Calculated properties

[revPBE] kieserite-type FeSO₄·H₂O: G_iso = 21.6 GPa, E_iso = 54.6 GPa, Poisson coefficient ν in the isotropic approximation = 0.265, c11 = 85.6 GPa, c12 = 44.5 GPa, c13 = 19.5 GPa
[AFQMC] InI (space group Cmcm), on the r2SCAN+rVV10 structure: cohesive energy (Ec) = 2.58 eV per atom [experimental value: cohesive energy 2.35 eV per atom]
[vdW-DF2] sulvanite VCu₃S₄ (space group P4̄3m, No. 215): lattice parameter a = 5.583 angstrom [experimental value: a = 5.398 Å (cubic)]
[vdW-DF3-opt2] Cr₂K₃P₃S₁₂ (space group P2₁/c, No. 14) (remark: it relaxed far from the starting structure): average volume per atom = 25.2 Å^3/atom [experimental value: volume 26.15 Å³/atom (diffraction)]
[r²SCANh] BaHgSe2 (space group Pmc21): E_form = -1.41 eV per atom
[HSEsol] scheelite-type GdLiF₄: G_iso = 33.3 GPa, E_iso = 88.3 GPa, Poisson coefficient ν in the isotropic approximation = 0.327, c11 = 119 GPa, c12 = 56.6 GPa, c13 = 65.5 GPa
[PBEsol] Heusler GaTiNi₂ (space group Fm3̄m, No. 225): average volume per atom = 12.3 Å^3/atom [experimental value: volume 12.71 Å³/atom (diffraction)]
[r²SCAN+D3] orthorhombic Ag₂SO₄ (space group Fddd, No. 70): average volume per atom = 13.4 Å^3/atom [experimental value: volume 13.40 Å³/atom (diffraction)]
[r²SCANh] tetragonal NaBH₄ (space group P4₂/nmc, No. 137): G_iso = 12.1 GPa, E_iso = 30.8 GPa, Poisson coefficient ν in the isotropic approximation = 0.269
[BEEF-vdW] coloradoite (HgTe) (remark: without LO-TO splitting): ω_max(Γ) = 90 1/cm [experimental value: HgTe (zinc blende, F-43m): highest zone-centre phonon 116 cm⁻¹ (film, 1.5 K, resonant Raman scattering)]
[B3LYP] Th3P4-type Hf₃N₄: G_iso = 69.9 GPa, E_iso = 183 GPa, Poisson coefficient ν in the isotropic approximation = 0.310, c11 = 292 GPa, c12 = 95.6 GPa, c13 = 95.6 GPa
[PBEsol] GdAgGe (space group P-62m): spin moment per Gd atom = 6.98 μB
[r²SCAN0] BaNaP₃O₉ (space group P2₁2₁2₁, No. 19), on the r2SCAN structure: theoretical smallest direct gap = 8.62 eV
[vdW-DF-cx] zircon-type VBiO₄: lattice parameter a = 7.312 angstrom, lattice constant c = 6.433 angstrom [experimental value: a = 7.3, c = 6.457 Å (powder)]
[r²SCAN+rVV10] rock-salt LiBr (space group Fm-3m): G_iso = 20.3 GPa, E_iso = 49.7 GPa, Poisson coefficient ν in the isotropic approximation = 0.224, c11 = 53.8 GPa, c12 = 18.0 GPa, c13 = 18.0 GPa [experimental value: shear modulus 15.06 GPa (rock salt, 295 K, Hill average of single-crystal elastic constants, ultrasonic pulse), Young's modulus 37.67 GPa (NaCl structure, polycrystal, 298 K, Voigt-Reuss-Hill average of single-crystal constants, from single-crystal elastic constants), Poisson's ratio 0.259 (rock salt, 300 K, Hill average of single-crystal elastic constants, ultrasonic pulse), C11 39.4 GPa (single crystal, 298 K), C12 18.9 GPa (300 K)]
[SCAN] Ti₆Na₂O₁₃ (space group C2/m, No. 12): lattice parameter a = 15.050 angstrom, unit-cell parameter b = 3.720 angstrom, lattice constant c = 9.184 angstrom, β angle = 98.82 degrees
[LAK] Co₃O₄ (space group Fd3̄m, No. 227): theoretical band gap = 1.46 eV
[LDA] Cu3PS4 (space group Pmn21): theoretical band gap = 1.06 eV
[RPBE] IrHo (space group Pm3̄m, No. 221) (remark: 4f moments left out): spin moment per Ir atom = 0.00 μB
[PBE] orthorhombic ScPrO₃: lattice parameter a = 5.842 angstrom, unit-cell parameter b = 8.105 angstrom, lattice constant c = 5.639 angstrom [experimental value: a = 5.78, b = 8.025, c = 5.608 Å (diffraction, on the paper's own axes)]
[PBEsol] In₃Lu₅ (space group P6₃/mcm, No. 193): average volume per atom = 26.0 Å^3/atom
[PET-MAD (a learned potential that was trained on r²SCAN), at its own relaxed structure and not DFT's] AlPd₂ (space group Pnma, No. 62): average volume per atom = 14.3 Å^3/atom
[PBE0] Ta₂Rb₃AsS₁₁ (space group Cc, No. 9): lattice parameter a = 14.632 angstrom, unit-cell parameter b = 13.376 angstrom, lattice constant c = 9.847 angstrom, β angle = 97.95 degrees
[optB86b-vdW] Ca₄LaO₁₀B₃ (space group Cm, No. 8): E_form = -3.16 eV per atom